{"formula": "orthorhombic TiHf₂O₆", "sg": "C222", "case": "+3.6% [100]/[010] shear strain", "xc": "PBE", "elastic strain energy [meV per atom]": 1.382, "shear stress τ [GPa]": 0.540}
{"formula": "orthorhombic MgCd₂Zn₃O₆", "sg": "C222", "xc": "PBE", "d_max from Mg to its first coordination shell [Å]": 1.995}
{"formula": "trigonal Te", "sg": "P3121", "case": "+1% biaxial strain in the (0001) plane", "xc": "r2SCAN", "V/N [Å³/atom]": 37.0, "experimental value": "unstrained Te (P3221): volume = 33.77 Å³/atom (diffraction)"}
{"formula": "cubic Co₃PbC", "sg": "Pm-3m", "xc": "SevenNet-0 (machine-learned potential)", "bulk modulus B0 [GPa]": 154}
{"formula": "GeSiO4", "sg": "Cmmm", "case": "on the lattice of SnSiO4", "xc": "HSE06", "computed bandgap [eV]": 2.94}
{"formula": "monoclinic GeSi₂O₆", "sg": "C2", "xc": "LAK", "computed lowest direct band-gap energy E_dir [eV]": 5.673}
{"formula": "PbZn5S6", "sg": "P3m1", "xc": "PET-OMat-S (machine-learned potential)", "V/N [Å³/atom]": 22.2}
{"formula": "trigonal CdZnS₂", "sg": "P3m1", "xc": "PBEsol", "wavenumber of the lowest-lying optical phonon at the Brillouin zone centre (negative if imaginary) [cm^-1]": 56.52}